| crystal | symmetry | case | method | remark | result | experiment |
|---|---|---|---|---|---|---|
| α-TeO2 | P41212 | - | DFT-LDA | - | calculated widest gap near the Fermi level 2.942 eV; calculated gap between filled and empty levels 2.942 eV | optical gap 3.5 eV |
| Ba3SiO5 | I4/mcm | - | BEEF-vdW | - | calculated widest gap near the Fermi level 3.773 eV; calculated gap between filled and empty levels 3.773 eV | - |
| SrZnC2N4 | P2_1/m, no. 11 | - | DD-r²SCANH | - | calculated widest gap near the Fermi level 5.626 eV; calculated gap between filled and empty levels 5.626 eV | - |
| β-MgMoO4 | - | gallium-for-magnesium substitution (Ga_Mg) (site 2 of 2), 25% Ga substitution | hybrid DFT (HSE06) | - | calculated widest gap near the Fermi level 3.124 eV; calculated gap between filled and empty levels 1.503 eV; net spin moment of the cell 1 μB | MgMoO4 (C2/m): optical gap 4.97 eV (the energy at which the edge's Urbach tails converge, from 100 to 500 K, by optical absorption, on a single crystal) |
| K2Pd3Te4 | Fmmm, no. 69 | - | hybrid DFT (HSE06) | - | calculated widest gap near the Fermi level 0.991 eV; calculated gap between filled and empty levels 0.991 eV | - |
| In2GaAs3 | P2_1, no. 4 | aluminum-for-gallium substitution (Al_Ga), 1 in every 4 substituted | hybrid DFT (HSE06) | - | calculated widest gap near the Fermi level 0.764 eV; calculated gap between filled and empty levels 0.764 eV | - |
| CaAl2B2O7 | R32 | Zn substituting for Al, 1 in 8 | HISS | doubtful: the run may have ended in a false, metastable or unconverged electronic or spin state | calculated widest gap near the Fermi level 6.566 eV; calculated gap between filled and empty levels 0.000 eV; largest spin moment on one atom 0.634 μB | - |
| Ge2MgSb7Te14 | Pm, no. 6 | pair in the close arrangement | r²SCAN+rVV10 | - | calculated widest gap near the Fermi level 0.453 eV; calculated gap between filled and empty levels 0.000 eV | - |
| Zr3Ti2S10 | P-1, no. 2 | - | rVV10 | - | calculated widest gap near the Fermi level 0.357 eV; calculated gap between filled and empty levels 0.357 eV | - |
| HgZnSeTe | P-4m2, no. 115 | - | HISS | - | calculated widest gap near the Fermi level 1.041 eV; calculated gap between filled and empty levels 1.041 eV | - |
| In6AlSb7 | I-4m2 | - | DFT (r2SCAN) | - | calculated widest gap near the Fermi level 0.260 eV; calculated gap between filled and empty levels 0.260 eV | - |
| Sn2HfF8 | - | neutral fluorine vacancy defect (Vac_F) (site 3 of 3) in a sheet, 33 atoms/cell | HISS | - | calculated widest gap near the Fermi level 2.799 eV; calculated gap between filled and empty levels 1.948 eV; net spin moment of the cell 1 μB; largest spin moment on one atom 0.133 μB | - |
| Al2B3N5 | Imm2 | Ge substituting for B (site 2 of 2), 1 in 15 | r²SCAN+rVV10 | - | calculated widest gap near the Fermi level 3.442 eV; calculated gap between filled and empty levels 0.000 eV | - |
| GaAlBP3 | P3m1 | Be substituting for B (site 1 of 2), 1 in 6 | r²SCAN+rVV10 | - | calculated widest gap near the Fermi level 1.120 eV; calculated gap between filled and empty levels 0.000 eV | - |
| cinnabar-type HgSe | - | magnesium-for-mercury substitution (Mg_Hg), 1 in every 12 substituted | hybrid DFT (HSE06) | - | calculated widest gap near the Fermi level 1.414 eV; calculated gap between filled and empty levels 1.414 eV | undoped HgSe (F-43m): band gap 0.0 eV (zero-gap material) |
| MgCd3Hg3Te7 | Cm | S substituting for Te (site 2 of 7), 1 in 21 | PBE0 | - | calculated widest gap near the Fermi level 1.251 eV; calculated gap between filled and empty levels 1.251 eV | - |
| scheelite-type BaWO4 | - | zirconium-for-barium substitution (Zr_Ba), 1 in every 4 substituted | hybrid DFT (HSE06) | - | calculated widest gap near the Fermi level 3.286 eV; calculated gap between filled and empty levels 0.649 eV | - |
| Rb3Mn2Br7 | I4/mmm, no. 139 | neutral bromine vacancy defect (Vac_Br) (site 1 of 3), 24 atoms/cell | DD-r²SCANH | not the ground state; doubtful: the moment doesn't fit the electron count, so bands are partly filled on this k-mesh | calculated widest gap near the Fermi level 3.375 eV; calculated gap between filled and empty levels 0.000 eV; net spin moment of the cell 19.75 μB; largest spin moment on one atom 4.598 μB | - |
| rutile SnO2 | - | phosphorus-for-oxygen substitution (P_O), 3.12% P substitution | DD-r²SCANH | - | calculated widest gap near the Fermi level 2.745 eV; calculated gap between filled and empty levels 2.745 eV; net spin moment of the cell 1 μB; largest spin moment on one atom 0.552 μB | undoped SnO2 (P42/mnm): band gap 3.62 eV (300 K) |
| Sr3Al2Hf3O12 | R3, no. 146 | - | hybrid DFT (HSE06) | - | calculated widest gap near the Fermi level 5.806 eV; calculated gap between filled and empty levels 5.806 eV | - |
| CuCNS | P63mc | - | PBEsol+D3(BJ) | - | calculated widest gap near the Fermi level 1.937 eV; calculated gap between filled and empty levels 1.937 eV | band gap 3.6 eV |
| 2H delafossite AgAlO2 | - | - | hybrid DFT (HSE06) | - | calculated widest gap near the Fermi level 2.836 eV; calculated gap between filled and empty levels 2.836 eV | AgAlO2 (Pna21): band gap 2.83 eV |
| PoO2 | Fm-3m, no. 225 | antimony-for-polonium substitution (Sb_Po), 1 in every 16 substituted | hybrid DFT (HSE06) | doubtful | calculated widest gap near the Fermi level 1.036 eV | - |
| InGa6As7 | R3m, no. 160 | neutral gallium vacancy defect (Vac_Ga) (site 4 of 6), 42 atoms/cell | TASK | doubtful: the moment doesn't fit the electron count, so bands are partly filled on this k-mesh | calculated widest gap near the Fermi level 0.522 eV; calculated gap between filled and empty levels 0.000 eV | - |
| Ca4NiO6 | R-3c, no. 167 | - | DFT (r2SCAN) | - | calculated widest gap near the Fermi level 2.759 eV; calculated gap between filled and empty levels 1.791 eV | - |
| Sr2ScGaO5 | Cm, no. 8 | - | mBEEF | - | calculated widest gap near the Fermi level 3.558 eV; calculated gap between filled and empty levels 3.558 eV | - |
| tausonite (SrTiO3) | - | iridium-for-titanium substitution (Ir_Ti), 1 in every 8 substituted | MS0 | - | calculated widest gap near the Fermi level 1.334 eV; calculated gap between filled and empty levels 0.000 eV | undoped SrTiO3 (cubic perovskite, Pm-3m): band gap 3.2 eV |
| BiCrF6 | R-3, no. 148 | - | hybrid DFT (HSE06) | - | calculated widest gap near the Fermi level 4.888 eV; calculated gap between filled and empty levels 4.888 eV; largest spin moment on one atom 2.584 μB | - |
| Ca5P3H | P6_3/mcm, no. 193 | neutral phosphorus vacancy defect (Vac_P), 36 atoms/cell | DFT-LDA | - | calculated widest gap near the Fermi level 0.691 eV; calculated gap between filled and empty levels 0.000 eV | - |
| Mg2GeSiO6 | P2_1/c, no. 14 | neutral germanium vacancy defect (Vac_Ge), 40 atoms/cell | DD-RSH-CAM | doubtful | calculated widest gap near the Fermi level 3.803 eV | - |
| perovskite CaHfS3 | - | bismuth-for-hafnium substitution (Bi_Hf), 1 in every 8 substituted | hybrid DFT (HSE06) | - | calculated widest gap near the Fermi level 1.973 eV; calculated gap between filled and empty levels 0.000 eV | - |
| Hg2Zn2S3Se | Pm | neutral S vacancy (site 2 of 3), 32-atom cell | revPBE0 | - | calculated widest gap near the Fermi level 2.450 eV; calculated gap between filled and empty levels 2.450 eV | - |